Calculated properties

[PET-OMAD-S (machine-learned potential)] Al₂PCl (R-3m): C11 = 75.25 GPa, C12 = 49.43 GPa, C13 = 36.64 GPa, C33 = 56.32 GPa, C44 = -0.81 GPa
[DFT-PBEsol] Pt₆GeSi₂ (P31m), P = 8 GPa: ΔV/V0 = -3.678 %
[DFT-PBEsol] VW₂CN₂ (Cm): N(E) within ~0.2 eV of EF = 0.339 states/eV per atom
[CHGNet 0.3.0 (machine-learned potential)] Ga2SeS, sheet, +2% biaxial strain in its plane (remark: without LO-TO splitting): highest Γ-point phonon frequency = 207 cm-1
[DFT-r2SCAN] PtRuNi2Si4 (Pm), +1.6% biaxial strain in the (001) plane, other dimensions held: N(E) within ~0.2 eV of EF = 0.296 states/eV per atom, strain energy = 8.594 meV/atom, mean biaxial stress (tension positive) = 6.407 GPa
[LAK] Rb₂Sr₂Cl₃I₃ (Pmmm) (remark: doubtful: it includes the strain energy of another functional's geometry): E_form = -2.24 eV/atom
[DFT-PBE] SiMo₄Ge₇ (Pm), biaxial ε∥ = +0.5%, (001) plane: theoretical band gap = 0.00 eV
[SCAN] SnSi₂C₃ (I-4m2): harmonic mean of the directional hole effective masses = 0.427 m0
[DFT-PBE] Cu3Au-type Pt₃In: N(E) within ~0.2 eV of EF = 0.782 states/eV per atom, mean Fermi velocity ⟨vF⟩ = 3.788 10⁵ m/s
[PET-MAD-S 1.6 (machine-learned potential)] RuNbN₂ (P4/mmm), P = 9 GPa: average volume per atom = 10.0 Å³/atom
[GFN1-xTB (tight binding)] Ge (Ia-3): average volume per atom = 22.6 Å³/atom [measured: Ge (Fd-3m): volume = 22.64 Å³/atom (298 K, diffraction)]
[DFT-PBEsol] Mn₂MgB₂ (Cmmm): D_calc = 5.341 g/cm3, mean distance to the closest neighbouring atom = 2.035 Å, lattice constant a = 2.855 Å, unit-cell edge length b = 11.89 Å, c lattice constant = 2.854 Å, average nearest-neighbor distance at the 2-coordinate Mg site = 2.445 Å
[DFT-r2SCAN] WMo₃Te₈ (Pm): theoretical band gap = 0.00 eV
[DFT-PBE] Ag₂I₃ (R-3c), P = 4 GPa: N(E) within ~0.2 eV of EF = 0.952 states/eV per atom
[DFT-r2SCAN] Pb₃Zr₂SnO₉ (Cm): avg. 1NN shell distance (Zr site) = 2.098 Å
[DFT-PBEsol] α-quartz SiO2 (P3221), +2% biaxial strain in the (0001) plane (remark: doubtful): ε⊥ (normal to the (0001) plane) = -0.255 %